crystal & symmetry & experiment & theory & volume [Å3/atom] \\
\hline
γ-Fe & - & volume 11.58 Å³/atom (diffraction) & DFT (PBE) & 10.5 \\
H$_{4}$K$_{2}$Na$_{2}$S$_{3}$Se & Cm, #8 & - & PET-OMat-S+D3(BJ) (machine-learned potential) & 20.0 \\